Calculated properties

Task: estimate the vdW-DF2 result for AlB2-type titanium diboride (space group P6/mmm).
Answer: heat of formation -0.90 eV/atom
In experiments on it, the formation enthalpy is -324.1 kJ/mol (hexagonal).

Q: What does vdW-DF-cx give for cubic Laves phase HfCo2?
A: The heat of formation is -0.40 eV/atom.
Experimentally, it has a formation enthalpy of -118 kJ/mol (by direct synthesis calorimetry).

Q: What does DFT (r2SCAN) give for LaIn3 (space group Pm-3m)?
A: The heat of formation is -0.59 eV/atom.
In experiments on it, the formation enthalpy is -49.94 kcal/mol (AuCu3 type, 298 K, DTA).

Q: What does HSE06+D3 give for perovskite potassium zinc fluoride?
A: The heat of formation is -2.75 eV/atom.

Task: estimate the DFT (LDA) result for C14 Laves phase NbFe2.
Answer: heat of formation -0.17 eV/atom
When NbFe2 (P63/mmc) is measured, the formation enthalpy is -0.212 eV/atom (298 K).

Task: estimate the r2SCAN+D4 result for Y-cesium tin iodide.
Answer: heat of formation -1.06 eV/atom

Task: estimate the revTPSS result for cubic Laves phase YIr2.
Answer: heat of formation -0.74 eV/atom
Experiment gives it a formation enthalpy of -178 kJ/mol (give or take 0.029, by direct-synthesis calorimetry).

Q: What does AM05 give for A15 Nb3Au?
A: The heat of formation is -0.13 eV/atom.

Task: estimate the optB86b-vdW result for dinickel boride (Ni2B) (space group I4/mcm).
Answer: heat of formation -0.29 eV/atom
In experiments on it, the formation enthalpy is -63.8 kJ/mol (tetragonal, 298 K).

Q: What does r2SCAN0 give for zircon-type thulium phosphate?
A: The heat of formation is -3.42 eV/atom.
When TmPO4 (I41/amd) is measured, the formation enthalpy is -1965 kJ/mol (powder, 298.15 K, oxide-melt solution calorimetry).

Q: What does revPBE+D3 give for δ-yttrium dihydride?
A: The heat of formation is -0.77 eV/atom.
In experiments on it, the formation enthalpy is -226 kJ/mol (from hydrogen-saturated metal and H2 gas, van't Hoff plot).

Q: What does MS2 give for BaH2 (space group Pnma)?
A: The heat of formation is -0.65 eV/atom.
Measurements on BaH2 (Pnma) find a formation enthalpy of -179 kJ/mol (at 298 K, by solution calorimetry).

Task: estimate the DFT (r2SCAN) result for trinickel boride (Ni3B) (space group Pnma).
Answer: heat of formation -0.24 eV/atom
In the lab, Ni3B (Pnma) shows a formation enthalpy of -88.9 kJ/mol (orthorhombic, 298 K).

Task: estimate the r2SCAN+D4 result for NaLiHSiB3O8 (space group P21/c).
Answer: heat of formation -2.53 eV/atom

Task: estimate the revPBE+D3 result for tellurantimony (antimony telluride).
Answer: heat of formation -0.12 eV/atom
As measured, it has a formation enthalpy of -59.05 kJ/mol (powder, 298 K, EMF with glycerol electrolyte).

Task: estimate the r2SCAN-L result for filled skutterudite CeRu4P12.
Answer: heat of formation -0.69 eV/atom